- TiLi2Al in Fm-3m: DFT-PBEsol bulk modulus B0 62 GPa
- cubic SrZrO3 in Pm-3m: DFT (LDA) effective mass of electrons 0.47 m_0
- ordered ZnS0.5Se0.5 in P-4m2, (001) in-plane biaxial strain of +1%: DFT (LDA) atomic volume 20 Å3/atom
- NiPdFe6 in P4/mmm: DFT-PBEsol density of states within about 0.2 eV of the Fermi energy 1.014 states/eV per atom, spin polarisation in the vicinity of the Fermi level -61.41 %, maximum local spin moment 2.680 μB
- K in Im-3m: r2SCAN+D4 atomic volume 75 Å3/atom [observed: volume 72.23 Å³/atom (78 K, diffraction)]
- ordered In0.75Ga0.25S in I-42m: DFT-PBE calculated band gap Eg 0.3 eV
- CuAu-ordered Ga0.5Al0.5As: DFT-PBEsol bulk modulus B0 71 GPa
- NiCrAs2Se6 in C2, 8 GPa: DFT-PBE density of states within about 0.2 eV of the Fermi energy 0.285 states/eV per atom, spin polarisation in the vicinity of the Fermi level -0.13 %, maximum local spin moment 2.290 μB
- ordered In0.25Ga0.25Al0.5N in Pm: DFT-r2SCAN cell parameter a 5.254 Å, unit-cell parameter b 3.218 Å, unit-cell edge length c 5.615 Å, density ρ 5.151 g/cm^3, average nearest-neighbor distance ⟨dNN⟩ 1.924 Å, angle β between the conventional lattice vectors a and c 90.13 °
- Rb2CaH4 in I4/mmm: DFT-PBEsol atomic volume 21 Å3/atom [observed: volume 21.43 Å³/atom (diffraction)]
- CaZrPd4Bi2 in R-3m, at 2 GPa: vdW-DF-cx density of states within about 0.2 eV of the Fermi energy 0.248 states/eV per atom
- Ga4N3Cl3, 2D sheet: DFT (LDA) calculated minimum vertical band gap 2.432 eV
- NiPt2CoSi4 in Pm, (010)-plane biaxial strain: -3%, cell clamped out of plane: DFT-r2SCAN average nearest-neighbor distance ⟨dNN⟩ 2.279 Å, shortest Pt–neighbor distance in the first coordination shell 2.384 Å, d_max from Pt to its first coordination shell 2.835 Å
- Al6P5As in C222: PET-OMAD-S (machine-learned potential) atomic volume 21 Å3/atom
- NbGaRb4F12 in P-3m1: DFT-r2SCAN (remark: doubtful: the result may have an error that comes from the set-up or the analysis) hole effective mass mh* harmonically averaged over directions 7.086 m_0
- anti-Ruddlesden-Popper Ca4Sb2O: DFT-PBEsol (remark: doubtful: it includes the strain energy of another functional's geometry) formation energy -1.7 eV per atom
- ordered Sc0.8In0.2N in C2/m: DFT-PBE calculated minimum vertical band gap 1.349 eV
- Ti3SiO8 in Cmmm: DFT-PBE hole effective mass mh* harmonically averaged over directions 2.326 m_0
- MnCoC2O6 in R-3, -2.25% biaxial strain in the (0001) plane: AM05 maximum local spin moment 4.097 μB
- Al2Co2Ti in I4/mmm, (001) in-plane biaxial strain of -1%: DFT-PBE cell parameter a 2.762 Å, unit-cell edge length c 17.48 Å, density ρ 5.470 g/cm^3, average nearest-neighbor distance ⟨dNN⟩ 2.525 Å, shortest Co–neighbor distance in the first coordination shell 2.424 Å, d_max from Co to its first coordination shell 3.006 Å
- Lu2Ge2O5 in P-3m1, 6 GPa: BLYP calculated minimum vertical band gap 0.930 eV
- TaLaCd2N4 in I-4m2, 6 GPa: DFT-PBEsol density of states within about 0.2 eV of the Fermi energy 0.069 states/eV per atom
- VF2 in P42/mnm, -0.5% biaxial strain in the (001) plane: DFT-PBE atomic volume 13 Å3/atom [observed: unstrained VF2 (P42/mnm): volume 12.44 Å³/atom (diffraction)]
- MoTi4N5 in R-3m, under uniaxial strain of +3% in the [0001] direction, other dimensions fixed: DFT-PBEsol average nearest-neighbor distance ⟨dNN⟩ 2.121 Å, shortest N–neighbor distance in the first coordination shell 2.101 Å, d_max from N to its first coordination shell 2.189 Å